DFT results

Crystal; Space group; Case; lab value; Functional; Remark; Result
RuCoTiSi6; No. 107; -; -; DFT (PBE); -; density of states within about 0.2 eV of the Fermi level 0.443 states/eV per atom
Ge2Ga2Te5; P-3m1; +1.6% biaxial strain in the (0001) plane, other dimensions held; -; rev-vdW-DF2; -; mean in-plane stress, positive in tension 1.528 GPa
Hf2TiVO8; No. 3; -1.2% uniaxial strain along [010]; -; DFT (PBEsol); -; "lattice constant a 5.479 Å; lattice constant b 5.397 Å; lattice constant c 5.699 Å; density 6.538 g/cm³; mean distance to the nearest neighbour 1.929 Å; shortest distance from Hf to its first shell of neighbours 2.030 Å"
Li2SbOF5; P31; -; -; DFT-LDA; -; mean electron mass 0.81 electron masses
BaGaGeH; No. 156; -; -; r2SCAN meta-GGA; -; volume 21.5 Å³ per atom
CdZn5Te6; No. 21; -; -; MACE-MPA-0 (machine-learned potential); without LO-TO splitting; top optical phonon 176 cm⁻¹
NiAl7; No. 139; +2.4% biaxial strain in the (001) plane; -; DFT (PBEsol); without LO-TO splitting; top optical phonon 352 cm⁻¹
KI; Pm-3m; -; -; DFT (PBE); -; hole mass (harmonic mean over directions) 0.848 m_e
InAlO3; No. 194; +1.5% biaxial strain in the (0001) plane; -; r2SCAN meta-GGA; -; "hole mass (harmonic mean over directions) 1.426 m_e; energy relative to the unstrained cell 4.818 meV/atom; mean in-plane stress, positive in tension 4.833 GPa"
hexagonal InGaO3; -; -2% biaxial strain in the (0001) plane; unstrained InGaO3 (P63/mmc): volume 11.42 Å³/atom (diffraction); DFT (PBEsol); -; volume 11.3 Å³ per atom
InGa3N4; No. 156; -2.4% uniaxial strain along [0001]; InGa3N4 (alloy, P63mc): band gap 2.55 eV (film, 105 nm, 295 K, optical transmission); DFT (PBEsol); -; calculated smallest direct gap 0.543 eV
HgCd2S2Se; No. 156; -; -; PET-OMat-S (machine-learned potential); -; energy of formation -0.46 eV per atom
Sn2Pt2S7Se; Cm; -; -; PET-OMAD-S (machine-learned potential); -; "shear modulus (Hill average) 25.59 GPa; Young's modulus (Hill average) 63.67 GPa"
YAlS3; No. 221; at 2.5 GPa; -; PW91; -; volume 19.2 Å³ per atom
AuCdPb8; No. 21; on the lattice of AuCdSn8; -; DFT (PBE); doubtful; density of states within about 0.2 eV of the Fermi level 0.337 states/eV per atom
IrRhAl; No. 156; -; -; PW91; -; "density of states within about 0.2 eV of the Fermi level 0.850 states/eV per atom; mean Fermi velocity 3.449 10⁵ m/s"